Computed values

SCAN+rVV10 gives post-perovskite MgGeO₃ in Cmcm, no. 63 (at 4 GPa) a calculated direct band gap of 3.790 eV. In the lab, MgGeO3 (Pbca) at ambient pressure shows an optical gap of 5.68 eV (polycrystal, 295 K, diffuse reflectance).
B3PW91 gives monoclinic Zr₄Fe₂Pt₂SbAs₃ in C2, no. 5 a calculated direct band gap of 1.992 eV.
HSE06+D3 predicts that trigonal ZrSnPtSe₆ in P3m1, no. 156 has a calculated direct band gap of 1.440 eV.
EV93 gives orthorhombic SrCdF₄ in Cmcm, no. 63 a calculated direct band gap of 4.094 eV.
DD-r2SCANH predicts that monoclinic BaTeF₆ in C2, no. 5 has a calculated direct band gap of 8.259 eV.
HSE06 hybrid DFT predicts that MgAsP in C222 (+2.25% shear strain between [001] and [010]) has a calculated direct band gap of 1.751 eV, a median energy of optical transitions of 4.956 eV, an energy relative to the unstrained structure of 1.099 meV atom⁻¹ and a τ_shear of 0.684 GPa.
r2SCAN meta-GGA gives MgSn5O6 in P4mm (+2% biaxial strain in the (001) plane) a calculated direct band gap of 1.681 eV.
RS-DDH gives NaCdI3 in R-3 a calculated direct band gap of 3.883 eV.
PBEsol+D3 gives Ba2BiSbO6 in R-3 a calculated direct band gap of 2.807 eV.
HSE06 hybrid DFT predicts that rhombohedral CaInBr₃ in R3m, no. 160 has a calculated direct band gap of 4.500 eV, a polycrystalline shear modulus in the Voigt-Reuss-Hill approximation of 8.10 GPa, a modulus of elasticity (Hill average) of 20.94 GPa, a stiffness matrix element C11 of 28.40 GPa, a stiffness matrix element C12 of 11.52 GPa and a stiffness matrix element C13 of 12.25 GPa.
HSE06+D3(BJ) predicts that triclinic C₆H₈Al₂O₄ in P1̄, no. 2 (uniaxial ε_[001] = +2%, ε⊥ = 0) has a calculated direct band gap of 4.401 eV and a hole eff. mass (directional harmonic avg.) of 1.173 m0.
DFT (PBEsol) predicts that LiAuH2S2 in Pm has a calculated direct band gap of 0.720 eV.
rVV10 predicts that rhombohedral C₄Cl₃CoO₄Ge in R3, no. 146 (at 1.5 GPa) has a calculated direct band gap of 2.552 eV.
DD-r2SCANH gives triclinic C₁₀H₁₀O₄S₂ in P1̄, no. 2 a calculated direct band gap of 5.505 eV.
DFT-LDA gives tetragonal Ba₄Hf₃S₁₀ in I4/mmm, no. 139 (sheared by +3.6% between the [100] and [001] axes) a calculated direct band gap of 0.713 eV.
QSGW predicts that tetragonal K₂MgCl₂I₂ in I4/mmm, no. 139 has a calculated direct band gap of 6.909 eV and a median energy of optical transitions of 11.36 eV.
r2SCAN+rVV10 gives orthorhombic SrBi₂S₄ in Cmcm, no. 63 a calculated direct band gap of 1.275 eV.
HSE06 hybrid DFT gives CdAl2Te4 in P-42m a calculated direct band gap of 2.282 eV, a polycrystalline shear modulus in the Voigt-Reuss-Hill approximation of 17.32 GPa, a modulus of elasticity (Hill average) of 44.12 GPa, a stiffness matrix element C11 of 50.73 GPa, a stiffness matrix element C12 of 33.74 GPa and a stiffness matrix element C13 of 21.14 GPa.
r2SCAN meta-GGA predicts that K2Ti4O9 in C2/m (at 4 GPa) has a calculated direct band gap of 3.688 eV. Experimentally, K2Ti4O9 (C2/m) at ambient pressure has a band gap of 3.54 eV (optical absorption edge).
HISS+SOC predicts that tetragonal Rb₂TiWN₄ in I4̄, no. 82 (under biaxial strain of +2% in the (001) plane) has a calculated direct band gap of 3.248 eV, a hole eff. mass (directional harmonic avg.) of 0.682 m0, an energy relative to the unstrained structure of 4.395 meV atom⁻¹ and an average in-plane stress (tensile positive) of 1.858 GPa.
DFT-LDA gives Na4AuH3 in Fmmm a calculated direct band gap of 1.078 eV.
CAM-B3LYP gives monoclinic C₆HCl₂N₃O₆ in C2, no. 5 (at 1.5 GPa) a calculated direct band gap of 6.694 eV.
TPSSh gives orthorhombic Ga₂O₃ in Pnma, no. 62 (uniaxial ε_[100] = +2.25%, ε⊥ = 0) a calculated direct band gap of 2.724 eV. Experiment gives unstrained Ga2O3 (β, C2/m) a smallest direct gap of 4.9 eV (ARPES).
HSE06 hybrid DFT predicts that tetragonal NaCuHgSiS₄ in I4̄, no. 82 (in the CuAgHgSiS₄ lattice) has a calculated direct band gap of 1.994 eV.
PBE0 predicts that triclinic C₈H₈N₁₈O₈ in P1̄, no. 2 (under biaxial strain of +2% in the (001) plane) has a calculated direct band gap of 3.704 eV.
GW (G₀W₀@r2SCAN) gives monoclinic Bi₂Sb₄SeTe₈ in Cm, no. 8 (under biaxial strain of +1.2% in the (001) plane) a calculated direct band gap of 0.486 eV.
DFT (PBEsol) predicts that triclinic GaB₄As₃PSb in P1, no. 1 (under biaxial strain of -1% in the (100) plane) has a calculated direct band gap of 1.456 eV.
rev-vdW-DF2 gives trigonal Cr₂S₃Se in P3m1, no. 156 (under biaxial strain of -0.5% in the (0001) plane) a calculated direct band gap of 0.573 eV.
r2SCAN meta-GGA gives tetragonal RuIn₃ in P4₂/mnm, no. 136 ([100] axis strained uniaxially by -1.6%) a calculated direct band gap of 0.794 eV.
r2SCAN+rVV10+SOC gives hexagonal OsO₂F₄ in P6₁, no. 169 (+1.5% biaxial strain parallel to (0001), zero out-of-plane strain) a calculated direct band gap of 2.344 eV.
r2SCAN-L gives Ga5Al2Sb7 in I-4m2 (+1.2% uniaxial strain along [001]) a calculated direct band gap of 0.556 eV.
DFT-LDA predicts that monoclinic Ag₃P₁₁ in Cm, no. 8 (under biaxial strain of +2% in the (100) plane) has a calculated direct band gap of 1.108 eV.